Simulation summary

| compound | symmetry | case | method | remark | V/N [Å^3/atom] | experimental value |
|---|---|---|---|---|---|---|
| Ba3As2P4N8O6 | P-1, no. 2 | uniaxially strained by +2.4% along [001] | r²SCAN+SOC | - | 13.9 | - |
| LaAg3Al | Cm, no. 8 | - | PBEsol | - | 20.7 | - |
| β-hafnium chloronitride | - | - | r²SCAN+rVV10+SOC | doubtful: it relaxed to a cell whose proportions differ from the given one's by over 8% | 16.9 | - |
| Sr2N2Cl | C2/c | - | PBEsol | - | 19.2 | - |
| niobium diarsenide | C2/m, no. 12 | - | PET-OMat-S (machine-learned potential) | - | 18.6 | volume = 18.01 Å³/atom (295 K, diffraction) |
| Sn4SSeTe2 | R-3m, no. 166 | P = 1.5 GPa | HSE06 | - | 27.9 | - |
| In4NP2As | R3m, no. 160 | P = 6 GPa | HSE06 | - | 22.0 | - |
| NbPt3 | Pm-3m | +1% biaxial strain in the (001) plane | BEEF-vdW | - | 16.3 | unstrained NbPt3 (P21/m): volume = 15.35 Å³/atom (diffraction) |
| W2SnSe5Te | Cm | - | r²SCAN+rVV10 | - | 23.8 | - |
| Si5GeSn4 | I-4m2 | at 4 GPa | LDA | - | 23.5 | - |
| LiFe2Si | Fm-3m, no. 225 | - | HSE06 | doubtful | 12.5 | - |
| Fe3PbSb2 | P-6m2, no. 187 | - | HSE06 | - | 20.7 | - |
| CdScAsS | R3m, no. 160 | - | PBEsol | doubtful: it relaxed to a cell whose proportions differ from the given one's by over 8% | 26.1 | - |
| MgAg2GeS4 | I-4, no. 82 | - | PBEsol+D3(BJ) | - | 21.2 | - |
| SrMg4Sc | F-43m, no. 216 | uniaxially strained by +1.6% along [110] | HSE06 | - | 27.3 | - |
| V2IrC | R3m | - | PBEsol | - | 11.2 | - |